{"formula": "HfZr2TaS8", "sg": "P2", "case": "sheet, 2 layers", "xc": "r2SCAN+D3(BJ)", "density of states within about 0.2 eV of the Fermi level [states/eV per atom]": 0.331}
{"formula": "TeO3(11-20) surface", "sg": "R-3c, #167", "case": "film 5.1 angstroms in thickness", "xc": "PBE+D4", "ionization energy [eV]": 8.73}
{"formula": "rutile-type RuO2", "case": "neutral carbon interstitial, supercell of 24 atoms", "xc": "DFT-PBEsol", "density of states within about 0.4 eV of the Fermi level [states/eV per atom]": 0.494}
{"formula": "ordered In0.5Al0.5N", "sg": "P3m1, #156", "xc": "DFT-PBE", "volume [Å³/atom]": 13.2}
{"formula": "Heusler MnCo2Sb(110) surface", "case": "film 8.4 angstroms in thickness", "xc": "r2SCAN+rVV10", "remark": "doubtful: it includes the strain energy of another functional's geometry", "surface energy [J/m2]": 1.95}
{"formula": "HfNbTi2O8", "sg": "Cmm2, #35", "case": "nitrogen atom occupying an oxygen lattice site (site 2 of 4), sublattice concentration 1/16", "xc": "DFT-PBEsol", "density of states within about 0.4 eV of the Fermi level [states/eV per atom]": 0.218, "net spin moment of the cell [μB]": 0.001, "largest spin moment on one atom [μB]": 0.001}
{"formula": "Mg3ZnSi4N8", "sg": "P1, #1", "xc": "PET-OMAD-S (machine-learned potential)", "transverse speed of sound in a polycrystal [km/s]": 5.393, "elastic Debye temperature [K]": 812.8}
{"formula": "Pt2Si(101) surface", "sg": "I4/mmm, #139", "case": "film 9.9 angstroms in thickness", "xc": "optB86b-vdW", "surface energy [J/m2]": 1.59}
{"formula": "CoPtNi", "sg": "P2/m, #10", "xc": "DFT-PBE", "density of states within about 0.2 eV of the Fermi level [states/eV per atom]": 1.170, "spin polarisation near the Fermi level [%]": -61.16, "largest spin moment on one atom [μB]": 1.878}
{"formula": "Mg2Cd2SeS3", "sg": "Cm, #8", "xc": "DFT-PBEsol", "longitudinal speed of sound in a polycrystal [km/s]": 4.544, "transverse speed of sound in a polycrystal [km/s]": 2.081, "elastic Debye temperature [K]": 240.5}
{"formula": "Bi6Sb2AsPO8Cl2", "sg": "P1, #1", "xc": "HSE06@PBE", "calculated band gap [eV]": 1.54}
{"formula": "PbSn2SSe2", "sg": "P3m1, #156", "xc": "rVV10", "remark": "doubtful: it includes the strain energy of another functional's geometry", "formation energy [eV/atom]": -0.55}
{"formula": "t-Te", "experiment": "volume 34.00 Å³/atom (diffraction)", "xc": "PET-OMat-S (machine-learned potential)", "remark": "doubtful: it relaxed to a cell whose proportions differ from the given one's by over 8%", "volume [Å³/atom]": 35.2}
{"formula": "MgGeO3", "sg": "C2/m", "case": "(001) surface, 11.5 Å film", "xc": "DFT (r2SCAN)", "electron affinity [eV]": 4.70}
{"formula": "tetragonal zircon BiVO4(110) surface", "sg": "I4_1/amd, #141", "case": "film 10.3 angstroms in thickness", "xc": "PET-MAD-S 1.6 (machine-learned potential)", "surface energy [J/m2]": 0.57}
{"formula": "MgZn2O3", "sg": "P3m1, #156", "case": "neutral oxygen vacancy defect (site 3 of 6), supercell of 36 atoms", "experiment": "MgZn2O3 (alloy, P63mc): band gap 3.99 eV (film, optical transmission)", "xc": "DFT-PBEsol", "calculated widest gap near the Fermi level [eV]": 1.062, "calculated gap between filled and empty levels [eV]": 1.062}
{"formula": "Ga3AlP3As(010) surface", "sg": "Cm, #8", "case": "film 3.9 angstroms in thickness", "xc": "HSE06@PBE", "calculated band gap [eV]": 2.63}
{"formula": "PbAs2Se2Te2", "sg": "R-3m", "case": "sheet, 1 layer", "xc": "DFT (LDA)", "remark": "doubtful: it includes the strain energy of another functional's geometry", "formation energy [eV/atom]": -0.11}
{"formula": "ordered Mg0.8Cd0.2O", "sg": "I4/m, #87", "case": "copper atom occupying a cadmium lattice site, sublattice concentration 1/4", "xc": "PBEsol+U", "net spin moment of the cell [μB]": 1, "largest spin moment on one atom [μB]": 0.720}
{"formula": "ordered Ta0.25Nb0.75O2", "sg": "Cmmm, #65", "xc": "MACE-MPA-0 (machine-learned potential)", "remark": "without LO-TO splitting", "highest zone-center phonon frequency [cm-1]": 628}
{"formula": "IrPd", "sg": "P4/mmm", "xc": "PW91", "density of states within about 0.4 eV of the Fermi level [states/eV per atom]": 1.363, "shear modulus (Hill average) [GPa]": 105.7, "Young's modulus (Hill average) [GPa]": 278.6, "energy of mixing from Pd and Ir in the Fm-3m structure [meV/atom]": 190.0, "Poisson's ratio (Hill average)": 0.318, "longitudinal speed of sound in a polycrystal [km/s]": 4.855}
{"formula": "α-CuInSe2(110) surface", "case": "film 4.2 angstroms in thickness", "xc": "DFT-PBE", "surface energy [J/m2]": 0.26}
{"formula": "Ta3Si2Ge4", "sg": "C2", "xc": "DFT-PBE", "remark": "doubtful: it includes the strain energy of another functional's geometry", "energy of mixing from TaSi2 and TaGe2 in the P6222 structure [meV/atom]": 21.58}
{"formula": "LaSb2", "sg": "Cmce", "xc": "DFT-PBEsol", "volume [Å³/atom]": 29.5}